Calculated properties

IrGe (space group Pnma)
functional: HSE06
a-axis lattice constant: 5.601 Å
b-axis lattice constant: 3.468 Å
c-axis lattice parameter: 6.336 Å
measured: a = 5.6, b = 3.494, c = 6.287 Å (295 K, powder X-ray diffraction, on the paper's own axes)

rocksalt LiBr (space group Fm-3m, No. 225)
functional: BLYP
zone-center transverse-optic mode frequency ωTO: 77.8 1/cm
measured: zone-centre TO phonon = 170.9 cm⁻¹ (300 K)

monoclinic InTaO4
functional: r2SCAN
effective isotropic shear modulus μ: 76.1 GPa
isotropic Young's modulus: 202 GPa
ν (polycrystalline): 0.323
elastic tensor component C11: 274 GPa
elastic tensor component C12: 158 GPa
elastic tensor component C13: 157 GPa

cubic perovskite CsSnCl3
functional: B3LYP
ΔEf: -1.57 eV atom⁻¹

B2 YIr
functional: PET-OMATPES (a learned potential that was trained on r2SCAN), at its own relaxed structure and not DFT's
ΔEf: -0.91 eV atom⁻¹
measured: formation enthalpy = -132 kJ/mol (powder, direct synthesis calorimetry at 1473 K)

tetragonal Nb5Ge3
functional: r2SCAN-L
a-axis lattice constant: 10.195 Å
c-axis lattice parameter: 5.149 Å
measured: a = 10.146, c = 5.136 Å (W5Si3 type)

tetragonal Na2Ti2As2O (space group I4/mmm, No. 139)
functional: revPBE
spin moment per Ti atom: 0.35 μ_B

cubic ZnCr2O4 (space group Fd-3m, No. 227)
functional: RPBE
remark: of the electrons alone, at long wavelengths
index of refraction (n): 2.42
birefringence magnitude: 0.000